Calculated properties

[r²SCAN] hexagonal PtSc6Se2(10-10) surface (P-62m), 6.5 Å thin film: DOS near E_F (about ±0.2 eV) = 1.212 states/eV per atom
[HSE] orthorhombic C3Hf2NTa2 (Pmmm), V_Hf (q = 0) defect (next to 4 C and 2 N), 32-atom simulation cell: DOS near E_F (about ±0.4 eV) = 0.152 states/eV per atom
[r²SCAN] tetragonal Ca6GaZn (I4/mmm): DOS near E_F (about ±0.4 eV) = 0.757 states/eV per atom
[HSE] Ca2BiTaO6 (R-3), Pb substituting for Bi, 1 in 4: computed largest E_g near the Fermi energy = 2.096 eV, computed energy gap between occupied and unoccupied states = 0.000 eV
[EV93] monoclinic Pt3Se10Ti2 (C2/m), 2D slab, layer number N = 1: E_vac − E_CBM = 4.50 eV
[MS-PBEl] trigonal CCrHfN (P3m1): DOS near E_F (about ±0.4 eV) = 0.228 states/eV per atom, spin polarization near the Fermi level = 47.67 %, highest spin magnetic moment among all atomic sites = 2.741 μ_B
[vdW-DF-cx] rhombohedral NZnZr2(11-20) surface (R-3m), 8.1 Å thin film: computed E_gap = 0.00 eV
[MACE-MPA-0 (machine-learned potential)] AlCu2Mn Heusler alloy (Fm-3m): mean atomic volume = 13.1 Å³/atom; vs experiment: volume = 13.17 Å³/atom (diffraction)
[r²SCAN] monoclinic AgAs3Sn2(010) surface (Cc), 6.4 Å thin film (remark: doubtful: it includes the strain energy of another functional's geometry): γ_surf = 0.57 J/m²
[GGA-PBEsol] tetragonal AlCo2Ge (P4/mmm), V_Al (q = 0) defect, 32-atom simulation cell: DOS near E_F (about ±0.4 eV) = 0.536 states/eV per atom
[LDA] rhombohedral BiCuIn4Se8 (R3m), V_In (q = 0) defect (4-fold site), 28-atom simulation cell: computed largest E_g near the Fermi energy = 0.207 eV, computed energy gap between occupied and unoccupied states = 0.000 eV
[HSE12s+SOC] cubic LaRhSi(001) surface (P2_13), 12.7 Å thin film (remark: doubtful: it includes the strain energy of another functional's geometry): γ_surf = 1.44 J/m²
[r²SCAN] monoclinic In6PSb5(100) surface (C2), 6.8 Å thin film: ionisation energy = 4.94 eV
[r²SCAN] tetragonal Al10Cu2Pt3 (I4/mmm), H_i (q = 0) defect, relative to the pure elements, supercell of 30 atoms: defect formation energy = 0.65 eV
[r²SCAN] tetragonal Al2Ru5Ta2Ti (P4/mmm), Fe_Ru defect (next to 8 Al), x_Fe = 4%: lattice parameter along the a axis = 3.085 Å, cell parameter along the c axis = 15.23 Å, average distance from the dopant site to its 8 nearest neighbors = 2.545 Å, ΔV_atom/V_atom = -0.479 %
[GGA-PBEsol] cubic Fe3Ge (Pm-3m), Ag_Ge defect, x_Ag = 25%: lattice parameter along the a axis = 3.617 Å, average distance from the dopant site to its 12 nearest neighbors = 2.584 Å, ΔV_atom/V_atom = 2.926 %
[HSE] monoclinic Hf2Ta3(001) surface (C2/m), 11.6 Å thin film: computed E_gap = 0.00 eV
[PET-OMat-S (machine-learned potential)] Cd2HgSeTe2 (Cmc21): modulus of rigidity (Hill average) = 13.37 GPa, E_VRH = 35.78 GPa, Poisson's ratio (Voigt–Reuss–Hill average) = 0.338, polycrystalline longitudinal sound velocity = 2.988 km s⁻¹, v_t (polycrystal) = 1.478 km s⁻¹, elastic Debye temperature θ_D = 152.0 K
[PET-OMat-S (machine-learned potential)] tetragonal Ni2Ti3W (P4/mmm): mean atomic volume = 14.5 Å³/atom
[r²SCAN+rVV10] rhombohedral Sb2SnTe4 (R-3m), As_Sn defect, 1 in every 4 substituted: substitution energy = 1.47 eV
[GGA-PBEsol] TiCoPtAl (I-4m2), Zr substituting for Ti, 1 in 8 (remark: doubtful: the average over energy may be far from the value at the Fermi level itself, and can even change the other way): DOS near E_F (about ±0.4 eV) = 0.628 states/eV per atom
[GGA-PBEsol] tetragonal Al3Ca2Ga5 (P-4m2), Al_Ga (q = 0) defect (site 3 of 4), 30-atom simulation cell: DOS near E_F (about ±0.4 eV) = 0.275 states/eV per atom
[r²SCAN] orthorhombic Ga5Ge(010) surface (Cmmm), 6.0 Å thin film (remark: doubtful): DOS near E_F (about ±0.2 eV) = 0.509 states/eV per atom
[HSE] tetragonal Al2GaY (P4/mmm), Si_Al defect, 1 in every 16 substituted: substitution energy = 0.39 eV